| Formula | Symmetry | measured | Method | Remark | Theoretical band gap [eV] |
|---|---|---|---|---|---|
| KTaN2 | Pna21 | KTaN2 (Pbca): band gap 2.5 eV (powder, diffuse reflectance) | HSE06 | - | 3.5 |
| BaMnSbF | P4/nmm | - | HSE06 | - | 1.5 |
| Li2Lu2CdTe5 | P3m1 | - | HSE06 | - | 1.7 |
| NbVOCl5 | Cc | - | PBE | - | 0.1 |
| Se4S5 | C2 | - | G0W0 with spin-orbit coupling | - | 2.6 |
| As4O9F2 | I4/m | - | r²SCAN+rVV10 | - | 3.2 |
| BaHPO4·H2O | P1 | - | an optimally tuned hybrid with spin-orbit coupling | - | 9.0 |
| Li5SrBeN3 | C2/m | - | HSE06 | - | 1.9 |
| RbCoO2 | I-42d | - | r²SCAN+U | - | 1.6 |
| TlHgO2Cl | C2/m | - | HSE06 | - | 0.7 |
| titanium dibromide | Fd-3m | - | r²SCAN+U+rVV10 | - | 1.9 |
| half-Heusler TbPtSb | - | - | PBE | 4f levels left out | 0.0 |